r2SCAN+U run on alpha-tellurium dioxide finished: formation energy per atom = -1.16 eV/atom [measured: formation enthalpy -77.69 kcal/mol, or -1.123 eV/atom (298 K)]
r2SCAN+U run on NiAg2Cl4 (Cmmm, #65) finished: formation energy per atom = -0.79 eV/atom
r2SCAN+U run on Sr10Mn7Re8O44 (R-3) finished: formation energy per atom = -2.41 eV/atom
DFT (r2SCAN) run on PdCoMn2 (Fm-3m, #225) finished: formation energy per atom = -0.24 eV/atom
DFT (r2SCAN) run on SiO2 (Pmc21) finished: formation energy per atom = -3.01 eV/atom [measured: SiO2 (P3121): formation enthalpy -910.9 kJ/mol, or -3.147 eV/atom (298 K, Kubaschewski thermochemical tables)]
hybrid DFT (HSE06) run on SnHfO4 (Cmmm, #65) finished: formation energy per atom = -2.64 eV/atom
DFT (r2SCAN) run on Bi2GeO5 (Cmc21, #36) finished: formation energy per atom = -1.53 eV/atom
DFT (r2SCAN) run on In2Mg2O5 (Cmcm, #63) finished: formation energy per atom = -2.27 eV/atom